Simulation summary

Be1 C2 Ca1 O6 [P-421m, no. 113] by G0W0 from r²SCAN, before the exciton => computed G₀W₀ quasiparticle gap (excitonic effects neglected) 8.94 eV
CsCuPoTe2Se [P212121] by r²SCAN+rVV10 => magnetic moment 0.00 Bohr magnetons per atom
InAsSe3 [Pmn21], orbitals: As In Se by r²SCAN+rVV10 => proportion of selenium p states at the bottom of the conduction band of a free-standing single layer 34 %
Cu3 N3 Nb2 S1 [Amm2, no. 38] by r²SCAN+rVV10 => volume per atom 11.4 Å³/atom
Co2 Li1 Rh1 [C2/m, no. 12] by DFT (r2SCAN) => mass density 7.85 g/cc, decomposition energy (negative if stable) 29 meV per atom, cohesive energy (E_coh) 4.18 eV/atom, density of states at the Fermi energy 0.71 per eV per atom
Co3 Ge5 Ni24 [Pm-3m, no. 221] by DFT (r2SCAN) => maximum on-site magnetic moment 2.13 μ_B, magnetization 0.53 T, absolute spin polarisation at the Fermi level 64 %, ferromagnetic stabilization energy relative to the lowest competing magnetic order 25 meV per magnetic atom
Ba2Cu2Se3 [R-3m] by DFT (r2SCAN) => volume per atom 26.3 Å³/atom
Al2WN4 [P21/c] by DFT (r2SCAN) => magnetic moment 0.00 Bohr magnetons per atom
Be2 Mg1 Te5 Zn2 [C2, no. 5] by r²SCAN+rVV10 => volume per atom 26.6 Å³/atom
ordered HfI1.5Br1.5 [P-62m, no. 189] by DFT (r2SCAN) => magnetic moment 0.00 Bohr magnetons per atom
LiMoSiO4 [Pnma] by r²SCAN+U => formation energy per atom -2.56 eV/atom
LaF [C2] by DFT (r2SCAN) (remark: the magnetic order is undecided) => magnetic moment 0.01 Bohr magnetons per atom
Bi3 K2 O18 Os3 Sc2 Ti1 [P3, no. 143] by hybrid DFT (HSE06) => mass density 7.48 g/cc, decomposition energy (negative if stable) 71 meV per atom
Au6 Ti1 [P63/m, no. 176] by DFT (r2SCAN) => computed energy band gap 0.00 eV
Co2 Fe1 Si1 [Fm-3m, no. 225] by r²SCAN+rVV10 => volume per atom 10.9 Å³/atom
ordered TlSbTe0.25S1.75(01-1) slab [P1, no. 1] by r²SCAN+rVV10 => surface energy 0.23 J/m2
potassium ferrite (KFeO2) [P212121, no. 19] by r²SCAN+U => formation energy per atom -1.80 eV/atom; vs measured: KFeO2 (Pbca): formation enthalpy -691 kJ/mol (298 K, thermochemical tables)
Al1 As2 Ga1 Se1 Zn1 [P3m1, no. 156] by hybrid DFT (HSE06) => computed Eg (direct) 1.84 eV, mass density 4.69 g/cc, decomposition energy (negative if stable) 21 meV per atom
N6 Si1 Th2 W1 [R-3, no. 148] by DFT (r2SCAN) => mass density 10.97 g/cc, decomposition energy (negative if stable) 148 meV per atom, cohesive energy (E_coh) 6.65 eV/atom
Cs2 O7 Se2 [P1, no. 1] by DFT (r2SCAN) => formation energy per atom -1.21 eV/atom
N3 Nb2 [Pnma, no. 62] by DFT (r2SCAN) => shear modulus of elasticity 150 GPa, Young's modulus 390 GPa
Ag3 Cu4 O8 [P-1, no. 2] by DFT (r2SCAN) => bulk elastic modulus 71 GPa
Bi2 Cd1 In1 Rb1 [P2/m, no. 10] by r²SCAN+rVV10 => magnetic moment 0.00 Bohr magnetons per atom
O4 Ru1 Si1 [C2/m, no. 12] by DFT (r2SCAN) => mass density 5.86 g/cc, decomposition energy (negative if stable) 169 meV per atom, cohesive energy (E_coh) 5.66 eV/atom, density of states at the Fermi energy 0.07 per eV per atom
In1 O3 Ti1 [P2/m, no. 10] by r²SCAN+U => magnetic moment 0.00 Bohr magnetons per atom
Ga1 Ge1 Mn2 Sc1 [I4mm, no. 107] by DFT (r2SCAN) => magnetic moment 0.00 Bohr magnetons per atom
Cu1 F4 N1 O1(010) slab [Cc, no. 9] by r²SCAN+U => surface energy 0.49 J/m2
Ga1 Mo1 Nb1 O7 [P-1, no. 2] by r²SCAN+rVV10 => mass density 5.53 g/cc, decomposition energy (negative if stable) 25 meV per atom, cohesive energy (E_coh) 5.96 eV/atom
As4 Ni3 Ti2 [Pm, no. 6] by r²SCAN+rVV10 => mass density 7.15 g/cc, decomposition energy (negative if stable) 38 meV per atom, density of states at the Fermi energy 0.45 per eV per atom
Al2 Ru1 Si1 [Cmcm, no. 63] by DFT (r2SCAN) => magnetic moment 0.00 Bohr magnetons per atom
Au2 O5 Ti1 Zr1 [P-1, no. 2] by r²SCAN+U => mass density 8.16 g/cc, decomposition energy (negative if stable) 73 meV per atom, density of states at the Fermi energy 0.08 per eV per atom
Cr2MnAs2 [C2/m] by r²SCAN+rVV10 => formation energy per atom -0.31 eV/atom